In2C3N6 [C2/m] (ε_[100] = +1.5%, uniaxial) was studied in GW (G0W0 from r²SCAN), where its calculated Eg^dir equals 3.189 eV.
ordered In0.6Al0.4P0.8Sb0.2 [Imm2] (ε_[100] = +0.8%, uniaxial) was studied in DD-r²SCANH, where its calculated Eg^dir equals 1.586 eV.
Within r²SCAN50, ordered Ga0.5Al0.5As0.5Sb0.5 [Pmm2] (at 1.5 GPa) is found to have a calculated Eg^dir of 3.130 eV.
Within HSEsol, Rb2BeO2 [I4/mmm] is found to have a calculated Eg^dir of 4.088 eV and a reciprocal of the direction-averaged inverse hole effective mass of 2.034 m_0.
Rb2PdF2I2 [Pmm2] was studied in optB88-vdW, where its calculated Eg^dir equals 0.579 eV.
ZrTi2Pt3Si3 [P3m1] ((0001) in-plane biaxial strain of +2%) was studied in HSE06, where its calculated Eg^dir equals 2.171 eV.
Within revPBE0, Cs2H2SSe [Pm] is found to have a calculated Eg^dir of 4.831 eV.
ordered In0.25Ga0.5Al0.25As [Pmm2] was studied in WC, where its calculated Eg^dir equals 0.317 eV.
K2CaPbO4 [P2/m] was studied in HISS+SOC, where its calculated Eg^dir equals 3.940 eV, its G_VRH equals 48.53 GPa, its E_Hill equals 122.1 GPa, its isotropic Poisson ratio (VRH) equals 0.258, its speed of sound (longitudinal, polycrystalline) equals 5.326 km s⁻¹ and its vt (polycrystal) equals 3.041 km s⁻¹.
Ag2HgZrS2TeSe [P1] was studied in TPSSh, where its calculated Eg^dir equals 1.182 eV.
hexagonal barium bromide (ε_[1-100] = +1.5%, uniaxial) was studied in TM, where its calculated Eg^dir equals 3.767 eV.
Within HISS, ordered Ge0.4Si0.6 [Imm2] is found to have a calculated Eg^dir of 1.224 eV.
Within HSE06, Bi3SbO2Te4 [Cm] is found to have a calculated Eg^dir of 1.287 eV.
HfPt3S3Se5 [Pm] was studied in HSE06+D3(BJ), where its calculated Eg^dir equals 1.125 eV.
w-boron nitride [P63mc] (under uniaxial strain of +2.4% in the [1-100] direction, other dimensions fixed) was studied in TPSS, where its calculated Eg^dir equals 8.135 eV. As measured, BN (hexagonal (layered), P63/mmc) has a smallest direct gap of 6.42 eV (film, 300 K, photocurrent excitation spectroscopy).
Cu3In2AlO6 [C2/m] was studied in TPSSh, where its calculated Eg^dir equals 1.658 eV.
Within LDA, ordered Mg0.5Cd0.5S0.5Te0.5 [R3m] ((0001)-plane biaxial strain: +2%, cell clamped out of plane) is found to have a calculated Eg^dir of 0.640 eV.
Within WC, Ga2AlPSb2 [Imm2] is found to have a calculated Eg^dir of 0.747 eV.
Within evGW@r²SCAN, CaIn2TiO6 [R3] is found to have a calculated Eg^dir of 4.880 eV.
Within AM05, rhombohedral silver fulminate (AgNCO) is found to have a calculated Eg^dir of 2.953 eV.
NaInSnO4 [I-4] (lattice parameters set to NaInGeO4 values) was studied in LDA, where its calculated Eg^dir equals 1.853 eV.
Within MS2, ordered K0.5Na0.5ZnP [P-3m1] is found to have a calculated Eg^dir of 1.377 eV.
Within PBEsol, Sc4TiO8 [C2/m] (+1.5% biaxial strain in the (010) plane, other dimensions held) is found to have a calculated Eg^dir of 2.997 eV.
Within HISS, NaIrS2 [R3m] is found to have a calculated Eg^dir of 2.777 eV.
Within LDA, ordered Zr0.5Ti0.5PtSi [P-4m2] ((001)-plane biaxial strain: -4.5%, cell clamped out of plane) is found to have a calculated Eg^dir of 1.062 eV.
Within PBEsol, AlGeO3 [P-31m] is found to have a calculated Eg^dir of 3.264 eV.
Within PBEsol, RbBrF2 [P63/mmc] ((0001) in-plane biaxial strain of -2%) is found to have a calculated Eg^dir of 2.705 eV.
Within WC, ordered GeS0.5Te0.5 [Cm] ((001) in-plane biaxial strain of -0.5%) is found to have a calculated Eg^dir of 0.422 eV.
Within r²SCAN0, MgGa2S4 [Cmcm] is found to have a calculated Eg^dir of 2.126 eV.
HfSnS4 [P3m1] ((0001) in-plane biaxial strain of -0.75%) was studied in evGW0@r²SCAN, where its calculated Eg^dir equals 2.906 eV.
Within LDA, PbCO2Cl [C2/m] is found to have a calculated Eg^dir of 2.931 eV.
Within LDA, CsMgBeF5 [P1] is found to have a calculated Eg^dir of 5.957 eV.